Calculated properties

Compound; Symmetry; Case; experiment; Functional; Remark; Result
ordered Ge0.25Si0.75; #115; -; -; PET-OMAD-S (machine-learned potential); -; lowest optical phonon at the zone centre (negative if imaginary) 115.0 cm⁻¹
TaWMo2N2; P21/m; -; -; PBEsol; -; density of states within about 0.4 eV of the Fermi level 0.326 states/eV per atom
TiAuLi2; #123; -; -; PBE; doubtful: it includes the strain energy of another functional's geometry; energy of formation -0.03 eV per atom
ordered Hf0.5Ti0.5Ge; #65; -; -; MACE-MPA-0 (machine-learned potential); -; energy of formation -0.46 eV per atom
antiperovskite Co4N; -; +1.12% shear strain between [001] and [110]; -; PBE; -; "mean distance to the nearest neighbour 2.019 Å; shortest distance from N to its first shell of neighbours 1.866 Å; longest distance from N to its first shell of neighbours 1.866 Å"
zinc-blende GaAs; -; -; volume 22.59 Å³/atom (diffraction); PBE+D3(BJ); -; volume 23.2 Å³ per atom
SnSi7; P3m1; -; -; PBEsol; -; volume 21.6 Å³ per atom
Ti7C3N4; I4mm; +1% biaxial strain in the (001) plane; -; PBEsol; -; calculated band gap 0.00 eV